Computed values

* antiperovskite Sr$_{3}$SnO: r²SCAN a-axis lattice constant 5.153 angstrom, mass per unit volume 4.826 g/cc, average nearest-neighbor distance 2.790 angstrom; vs experiment: a = 5.12 Å (perovskite type, X-ray diffraction), density 4.78 g/cm³ (perovskite type)
* Ni$_{2}$CuSn (P4/mmm, No. 123): r²SCAN a-axis lattice constant 3.794 angstrom, unit-cell parameter c 3.610 angstrom, mass per unit volume 9.577 g/cc, average nearest-neighbor distance 2.618 angstrom
* Ti$_{3}$Au$_{3}$Zn$_{3}$Al$_{2}$Ga (P$\bar{1}$, No. 2), P-1 order with 67% unlike pairs: r²SCAN a-axis lattice constant 5.558 angstrom, lattice parameter b 5.601 angstrom, unit-cell parameter c 6.874 angstrom, mass per unit volume 9.350 g/cc, average nearest-neighbor distance 2.756 angstrom
* HfZrTi$_{2}$O$_{8}$ (Cm, No. 8), -2.4% biaxial strain in the (001) plane: r²SCAN a-axis lattice constant 10.59 angstrom, lattice parameter b 3.832 angstrom, unit-cell parameter c 7.814 angstrom, mass per unit volume 5.434 g/cc, average nearest-neighbor distance 1.955 angstrom, minimum distance from Zr to its nearest neighbors 1.996 angstrom
* BaTiS$_{4}$ (C2/c, No. 15), +2% biaxial strain in the (100) plane: r²SCAN a-axis lattice constant 6.935 angstrom, lattice parameter b 17.15 angstrom, unit-cell parameter c 5.813 angstrom, mass per unit volume 3.027 g/cc, average nearest-neighbor distance 2.332 angstrom, minimum distance from S to its nearest neighbors 2.071 angstrom
* RuP (ruthenium monophosphide) (Pnma, No. 62), at 8 GPa: r²SCAN a-axis lattice constant 5.467 angstrom, lattice parameter b 3.116 angstrom, unit-cell parameter c 6.101 angstrom, mass per unit volume 8.439 g/cc, average nearest-neighbor distance 2.322 angstrom, minimum distance from P to its nearest neighbors 2.322 angstrom; vs experiment: RuP (Pnma) at ambient pressure: density 8.194 g/cm³ (x-ray); RuP (orthorhombic Pnma): a = 5.524, c = 6.128 Å (300 K, powder XRD, on the paper's own axes)
* Mo15Co (Pm-3m), +0.75% uniaxial strain along [111]: GGA-PBEsol a-axis lattice constant 6.231 angstrom, mass per unit volume 10.28 g/cc, average nearest-neighbor distance 2.692 angstrom, minimum distance from Co to its nearest neighbors 2.693 angstrom, maximum distance from Co to its first-shell neighbors 2.717 angstrom, average lateral strain -0.242 %
* Ca$_{2}$TeF$_{2}$ (P$\bar{3}$m1, No. 164), -1% biaxial strain in the (11-20) plane: HSE a-axis lattice constant 4.155 angstrom, unit-cell parameter c 6.909 angstrom, mass per unit volume 3.910 g/cc, average nearest-neighbor distance 2.426 angstrom, minimum distance from F to its nearest neighbors 2.260 angstrom, maximum distance from F to its first-shell neighbors 2.550 angstrom
* La2O3 (Pnma), -0.5% biaxial strain in the (100) plane: r²SCAN a-axis lattice constant 6.325 angstrom, lattice parameter b 3.578 angstrom, unit-cell parameter c 13.88 angstrom, mass per unit volume 6.893 g/cc, average nearest-neighbor distance 2.417 angstrom, minimum distance from O to its nearest neighbors 2.361 angstrom; vs experiment: unstrained La2O3 (P-3m1): density 6.58 g/cm³
* NaNbO$_{3}$ (sodium niobate) (Pm$\bar{3}$m, No. 221), at 2 GPa: HSE a-axis lattice constant 3.920 angstrom, mass per unit volume 4.518 g/cc, average nearest-neighbor distance 2.122 angstrom, minimum distance from Na to its nearest neighbors 2.772 angstrom, maximum distance from Na to its first-shell neighbors 2.772 angstrom, relative change in volume ΔV/V$_{0}$ -0.941 %; vs experiment: NaNbO3 (Pbcm) at ambient pressure: density 4.57 g/cm³ (theoretical (X-ray) density); NaNbO3 (cubic perovskite, Pm-3m) at ambient pressure: a = 3.949 Å
* HfWSe2Te2 (P3m1), at 1.5 GPa: r2SCAN+rVV10 a-axis lattice constant 3.636 angstrom, unit-cell parameter c 12.81 angstrom, mass per unit volume 8.782 g/cc, average nearest-neighbor distance 2.661 angstrom, W-site bond length averaged over the 6 nearest neighbours 2.660 angstrom
* B7N3P3As (Imm2), at 4 GPa: HSE a-axis lattice constant 2.940 angstrom, lattice parameter b 2.948 angstrom, unit-cell parameter c 29.14 angstrom, mass per unit volume 3.755 g/cc, average nearest-neighbor distance 1.772 angstrom, minimum distance from P to its nearest neighbors 1.864 angstrom
* V$_{3}$PtB$_{4}$ (Pmmm, No. 47), +1.5% biaxial strain in the (001) plane: r²SCAN a-axis lattice constant 3.020 angstrom, lattice parameter b 3.155 angstrom, unit-cell parameter c 8.038 angstrom, mass per unit volume 8.480 g/cc, average nearest-neighbor distance 1.995 angstrom, minimum distance from Pt to its nearest neighbors 2.247 angstrom
* MgScPt$_{4}$Ga$_{2}$ (Amm2, No. 38): r²SCAN a-axis lattice constant 7.185 angstrom, lattice parameter b 3.330 angstrom, unit-cell parameter c 10.88 angstrom, mass per unit volume 12.62 g/cc, average nearest-neighbor distance 2.598 angstrom
* Ge$_{6}$Se$_{5}$Te (C2/m, No. 12), +3% uniaxial strain along [100]: r²SCAN a-axis lattice constant 13.70 angstrom
* CsNaMgPb (Ama2, No. 40), +1.5% uniaxial strain along [001]: r²SCAN a-axis lattice constant 6.693 angstrom, lattice parameter b 9.046 angstrom, unit-cell parameter c 11.15 angstrom, mass per unit volume 3.812 g/cc, average nearest-neighbor distance 3.259 angstrom, minimum distance from Pb to its nearest neighbors 2.832 angstrom
* CuGeF$_{4}$ (C2/c, No. 15), at 3 GPa: HSE a-axis lattice constant 7.029 angstrom, lattice parameter b 11.06 angstrom, unit-cell parameter c 5.038 angstrom, mass per unit volume 4.527 g/cc, average nearest-neighbor distance 1.927 angstrom
* Pt$_{3}$Cu$_{4}$ (R3m, No. 160): r²SCAN a-axis lattice constant 2.697 angstrom, unit-cell parameter c 44.71 angstrom, mass per unit volume 14.84 g/cc, average nearest-neighbor distance 2.579 angstrom, minimum distance from Pt to its nearest neighbors 2.630 angstrom, maximum distance from Pt to its first-shell neighbors 2.899 angstrom
* BaCd$_{2}$P$_{2}$ (P$\bar{3}$m1, No. 164), -3% biaxial strain in the (11-20) plane: r²SCAN a-axis lattice constant 4.348 angstrom, unit-cell parameter c 7.373 angstrom, mass per unit volume 5.697 g/cc, average nearest-neighbor distance 2.728 angstrom, minimum distance from Cd to its nearest neighbors 2.619 angstrom, maximum distance from Cd to its first-shell neighbors 2.714 angstrom; vs experiment: unstrained BaCd2P2 (P-3m1): a = 4.402 Å (powder, Guinier X-ray diffraction)
* δ-SnAu: GGA-PBEsol a-axis lattice constant 4.336 angstrom, unit-cell parameter c 5.538 angstrom, mass per unit volume 11.63 g/cc, average nearest-neighbor distance 2.815 angstrom, minimum distance from Au to any other atom 2.769 angstrom; vs experiment: a = 4.323, c = 5.523 Å (NiAs (B8) type, powder, X-ray diffraction), density 11.74 g/cm³ (δ, NiAs type)
* Zr$_{2}$TaNbGe$_{2}$ (Immm, No. 71): r²SCAN a-axis lattice constant 3.846 angstrom, lattice parameter b 3.892 angstrom, unit-cell parameter c 14.93 angstrom, mass per unit volume 8.939 g/cc, average nearest-neighbor distance 2.775 angstrom, minimum distance from Zr to its nearest neighbors 2.808 angstrom
* NpAlGa (P6/mmm, No. 191), +1.2% biaxial strain in the (0001) plane: GGA-PBEsol a-axis lattice constant 4.796 angstrom, unit-cell parameter c 10.99 angstrom, mass per unit volume 10.13 g/cc, average nearest-neighbor distance 2.722 angstrom, minimum distance from Np to its nearest neighbors 2.658 angstrom, maximum distance from Np to its first-shell neighbors 3.123 angstrom
* Ba$_{4}$Hf$_{3}$RuO$_{12}$ (P4/mmm, No. 123): r²SCAN a-axis lattice constant 4.134 angstrom, unit-cell parameter c 16.48 angstrom, mass per unit volume 8.121 g/cc, average nearest-neighbor distance 2.220 angstrom
* La$_{6}$TiNbBi$_{10}$ (P$\bar{3}$1m, No. 162), +0.5% biaxial strain in the (0001) plane: r²SCAN a-axis lattice constant 9.885 angstrom, unit-cell parameter c 6.419 angstrom, mass per unit volume 9.367 g/cc, average nearest-neighbor distance 3.132 angstrom, minimum distance from Bi to its nearest neighbors 2.962 angstrom, maximum distance from Bi to its first-shell neighbors 3.638 angstrom
* PtTa$_{2}$Te$_{6}$ (P$\bar{1}$, No. 2): r2SCAN+D3(BJ) a-axis lattice constant 3.649 angstrom, lattice parameter b 8.067 angstrom, unit-cell parameter c 8.799 angstrom, mass per unit volume 9.003 g/cc, average nearest-neighbor distance 2.721 angstrom, minimum distance from Te to its nearest neighbors 2.667 angstrom
* ScTe$_{2}$ (Immm, No. 71), +0.5% uniaxial strain along [010]: r²SCAN a-axis lattice constant 3.997 angstrom, lattice parameter b 5.997 angstrom, unit-cell parameter c 13.83 angstrom, mass per unit volume 6.013 g/cc, average nearest-neighbor distance 2.917 angstrom, minimum distance from Sc to its nearest neighbors 2.891 angstrom
* Ti$_{3}$Pd$_{4}$ (I4/mmm, No. 139): r²SCAN a-axis lattice constant 3.242 angstrom, unit-cell parameter c 20.67 angstrom, mass per unit volume 8.704 g/cc, average nearest-neighbor distance 2.632 angstrom
* Cs$_{2}$SnGeI$_{6}$ (R3m, No. 160): GGA-PBEsol a-axis lattice constant 8.461 angstrom, unit-cell parameter c 41.57 angstrom, mass per unit volume 4.712 g/cc, average nearest-neighbor distance 3.201 angstrom, minimum distance from Sn to its nearest neighbors 3.037 angstrom, maximum distance from Sn to its first-shell neighbors 3.078 angstrom
* BaMnAlIn2 (P4/mmm): GGA-PBEsol a-axis lattice constant 5.032 angstrom, unit-cell parameter c 4.772 angstrom, mass per unit volume 6.169 g/cc, average nearest-neighbor distance 2.654 angstrom
* ordered Ge$_{0.875}$Si$_{0.125}$C (R3m, No. 160), at 1 GPa: r2SCAN+rVV10 a-axis lattice constant 2.971 angstrom, unit-cell parameter c 76.54 angstrom, mass per unit volume 5.387 g/cc, average nearest-neighbor distance 1.909 angstrom, minimum distance from Ge to its nearest neighbors 1.878 angstrom, maximum distance from Ge to its first-shell neighbors 2.971 angstrom
* La2Rh2PdSi3 (Amm2): r²SCAN a-axis lattice constant 4.175 angstrom, lattice parameter b 4.177 angstrom, unit-cell parameter c 17.53 angstrom, mass per unit volume 7.324 g/cc, average nearest-neighbor distance 2.621 angstrom
* MoBiF$_{6}$ (R$\bar{3}$, No. 148): r²SCAN a-axis lattice constant 5.318 angstrom, unit-cell parameter c 15.60 angstrom, mass per unit volume 5.463 g/cc, average nearest-neighbor distance 2.085 angstrom